DFT results

compound, space group, system, experimental value, method, remark, result
MgCuO₂, Cmme, uniaxial strain ε = +3% along [010], -, DFT (r2SCAN), -, "density of states within about 0.2 eV of the Fermi level 0.260 states/eV per atom; energy relative to the unstrained cell 5.162 meV/atom; uniaxial stress, positive in tension 5.536 GPa"
δ-AuSn, P63/mmc, "+1% uniaxial strain along [0001], other dimensions held", -, GAM, without LO-TO splitting, top optical phonon 116 cm-1
Cu₂InAuSn₂, P4̄m2, -, -, DFT (PBEsol), without LO-TO splitting, top optical phonon 188 cm-1
HfTiPd₂W₂, Imm2, -, -, optB86b-vdW, doubtful: it includes the strain energy of another functional's geometry, energy of formation -0.07 eV/atom
Au₂TiSe₃, Imm2, -, -, optB88-vdW, -, volume 25.0 Å³/atom
Cs₃SO₄F, P4̄3m, -, -, HLE16, -, mean electron mass 0.56 m_e
ZnSnP₂, P4̄m2, (001) plane strained biaxially by -0.8%, -, PET-MAD-S 1.6 (machine-learned potential), -, "energy relative to the unstrained cell 0.920 meV/atom; mean in-plane stress, positive in tension -0.819 GPa"
MnVCo6Si4, C2/m, -, -, DFT (r2SCAN), -, lowest optical phonon at the zone centre (negative if imaginary) 153.2 cm⁻¹
BiAs2PS6, Pm, -, -, DFT (LDA), -, mean electron mass 0.28 m_e
8H-SiC, P6₃mc, (0001) plane strained biaxially by +1%, "unstrained SiC (8-layer polytype, P63mc): volume = 10.34 Å³/atom (diffraction)", GFN1-xTB (tight binding), -, volume 11.5 Å³/atom
PtNiGeSi, Pmm2, -, -, HSEsol, -, lowest optical phonon at the zone centre (negative if imaginary) 130.4 cm⁻¹
ZnAgIn₂Al₆, Amm2, -, -, DFT (LDA), -, density of states within about 0.4 eV of the Fermi level 0.326 states/eV per atom; energy of mixing from ZnInAl3 and AgInAl3 in the Cm structure -1.540 meV/atom